We ran optB86b-vdW on VFeSb (space group P6<sub>3</sub>/mmc) (-1.5% [1-100] uniaxial strain) (remark: doubtful) and found that its degree of spin polarisation around E<sub>F</sub> is 9.50 % and its maximum local spin moment is 0.248 μ_B.
We ran r2SCAN on V<sub>5</sub>Fe<sub>2</sub>Ru (space group Cmmm) (remark: doubtful) and found that its degree of spin polarisation around E<sub>F</sub> is 14.24 % and its maximum local spin moment is 2.289 μ_B.
When L12 Pt<sub>3</sub>Ni (+2.25% shear, axes [110] and [001]) is calculated with r2SCAN (remark: doubtful), the degree of spin polarisation around E<sub>F</sub> is -30.91 %.
When ReTiMoS<sub>6</sub> (space group P3m1) is calculated with r2SCAN+rVV10 (remark: doubtful), the degree of spin polarisation around E<sub>F</sub> is 34.91 %.
When rhombohedral lanthanum ferrite (-2% [0001] uniaxial strain) is calculated with r2SCAN, the degree of spin polarisation around E<sub>F</sub> is -16.32 %, the maximum local spin moment is 4.014 μ_B, the strain energy per atom is 3.723 meV atom⁻¹ and the uniaxial normal stress (compression negative) is -4.650 GPa. When unstrained LaFeO3 (Pnma) is measured, the ordered moment is 4.6 μB (for Fe).
We ran r2SCAN on Co8Si3Ge (space group Pm-3m) (remark: doubtful) and found that its degree of spin polarisation around E<sub>F</sub> is -61.08 %, its maximum local spin moment is 0.626 μ_B and its energy relative to the composition-weighted average of Co<sub>2</sub>Si and Co<sub>2</sub>Ge in their Fm-3m forms is 0.031 meV atom⁻¹.
When PtNiSi (space group F-43m) (using the PtPdSi cell parameters) is calculated with MS-PBEl, the degree of spin polarisation around E<sub>F</sub> is 18.07 %.
When cobalt digermanide (CoGe<sub>2</sub>) (space group Pnnm) (using the IrGe<sub>2</sub> cell parameters) is calculated with HSE06 (remark: doubtful), the degree of spin polarisation around E<sub>F</sub> is 99.74 %.
When BaIr (space group R-3m) (at 2 gigapascals) is calculated with HSE06 (remark: doubtful), the degree of spin polarisation around E<sub>F</sub> is -19.61 %.
We ran N12 on FePdPt<sub>2</sub> (space group P4/mmm) (ε = +1.5% along [110], all other strain components zero) (remark: doubtful) and found that its degree of spin polarisation around E<sub>F</sub> is -51.01 %.
When Eu<sub>4</sub>AgAs (space group Cmmm) is calculated with optB88-vdW+U, the degree of spin polarisation around E<sub>F</sub> is 28.80 % and the maximum local spin moment is 6.823 μ_B.
We ran LDA on cubic barium ruthenate and found that its degree of spin polarisation around E<sub>F</sub> is 2.70 %.
We ran LDA on Hf<sub>3</sub>VCN<sub>3</sub> (space group Pmmm) (using the Hf<sub>3</sub>TiCN<sub>3</sub> cell parameters) and found that its degree of spin polarisation around E<sub>F</sub> is 27.74 %.
We ran PBEsol on ErKPo₂ (space group No. 194) and found that its degree of spin polarisation around E<sub>F</sub> is -86.15 % and its maximum local spin moment is 2.606 μ_B.
When MoNi (space group P4/mmm) (using the MoIr cell parameters) is calculated with HSE06, the degree of spin polarisation around E<sub>F</sub> is 18.90 % and the maximum local spin moment is 0.844 μ_B.
We ran WC on Au<sub>2</sub>CrO<sub>2</sub> (space group P-3m1) ((0001)-plane biaxial strain: +0.5%) and found that its degree of spin polarisation around E<sub>F</sub> is 86.75 % and its maximum local spin moment is 2.374 μ_B.
We ran rVV10 on Hf<sub>2</sub>ZrMoSe<sub>8</sub> (space group C2/m) (remark: not the ground state) and found that its degree of spin polarisation around E<sub>F</sub> is 51.18 %.
We ran r2SCAN on Dy<sub>4</sub>Pt<sub>4</sub>BiSb<sub>3</sub> (space group P-43m) and found that its degree of spin polarisation around E<sub>F</sub> is -84.12 % and its maximum local spin moment is 4.915 μ_B.
When V<sub>3</sub>Mo<sub>3</sub>Au<sub>2</sub> (space group R32) is calculated with PBEsol, the degree of spin polarisation around E<sub>F</sub> is 0.06 %, the shear modulus (VRH average) is 80.51 GPa, the Young's modulus (Voigt–Reuss–Hill average) is 216.7 GPa, the second-order elastic constant C<sub>11</sub> is 335.6 GPa, the second-order elastic constant C<sub>12</sub> is 182.6 GPa and the second-order elastic constant C<sub>13</sub> is 191.2 GPa.
We ran r2SCAN on Mn4Pd3Pt (space group P4/mmm) (remark: not the ground state; doubtful) and found that its degree of spin polarisation around E<sub>F</sub> is -9.30 %.
We ran r2SCAN on CaCrF<sub>6</sub> (space group R-3m) (using the SrCrF<sub>6</sub> cell parameters) and found that its degree of spin polarisation around E<sub>F</sub> is 100 % and its maximum local spin moment is 1.804 μ_B.
We ran PBEsol on the barium ruthenium tin oxide Ba₂RuSnO₆ (space group No. 123) (remark: doubtful) and found that its degree of spin polarisation around E<sub>F</sub> is 6.28 % and its maximum local spin moment is 0.204 μ_B.
When Dy<sub>2</sub>ScInO (space group P4/mmm) is calculated with HSEsol, the degree of spin polarisation around E<sub>F</sub> is -12.06 % and the maximum local spin moment is 5.064 μ_B.
We ran MS-PBEl on Mn<sub>2</sub>CoSn (space group F-43m) ((111)-plane biaxial strain: -1%) (remark: doubtful: the run may have ended in a false, metastable or unconverged electronic or spin state) and found that its degree of spin polarisation around E<sub>F</sub> is -45.64 % and its maximum local spin moment is 3.690 μ_B.
When Ba<sub>2</sub>V<sub>2</sub>Se<sub>2</sub>OF<sub>2</sub> (space group I4/mmm) (+1.5% [100] uniaxial strain) is calculated with PBEsol (remark: not the ground state), the degree of spin polarisation around E<sub>F</sub> is 20.70 %.
We ran r2SCAN on RuPdNi<sub>2</sub> (space group P4/mmm) (using the MnPdNi<sub>2</sub> cell parameters) and found that its degree of spin polarisation around E<sub>F</sub> is -59.28 % and its maximum local spin moment is 2.003 μ_B.
When the erbium iron silicide ErFe₂Si₂ (space group No. 139) is calculated with MS-B86bl, the degree of spin polarisation around E<sub>F</sub> is -74.94 % and the maximum local spin moment is 2.635 μ_B.
When MnCo<sub>4</sub>Cd<sub>2</sub>In (space group Pmmm) (using the MnCo<sub>4</sub>Al<sub>2</sub>In cell parameters) is calculated with PBEsol (remark: doubtful), the degree of spin polarisation around E<sub>F</sub> is -7.56 %.
When B19 TiAu (space group Pmma) ((001)-plane biaxial strain: +0.5%) is calculated with HSE06, the degree of spin polarisation around E<sub>F</sub> is -20.07 %, the maximum local spin moment is 1.118 μ_B, the strain energy per atom is 0.672 meV atom⁻¹ and the mean in-plane normal stress in the tension-positive convention is 1.085 GPa. When unstrained TiAu (orthorhombic Pmma) is measured, the ordered moment is 0.15 μB (for Ti, neutron diffraction).
When CoPdCu<sub>2</sub>N (space group P4/mmm) is calculated with AM05, the degree of spin polarisation around E<sub>F</sub> is -58.61 % and the maximum local spin moment is 1.220 μ_B.
When TiNb<sub>2</sub>CN<sub>2</sub> (space group P3m1) is calculated with r2SCAN+rVV10, the degree of spin polarisation around E<sub>F</sub> is 18.96 % and the maximum local spin moment is 0.374 μ_B.
We ran r2SCAN+rVV10 on CdCo3Ge2 (space group P6/mmm) (remark: doubtful) and found that its degree of spin polarisation around E<sub>F</sub> is -36.49 %.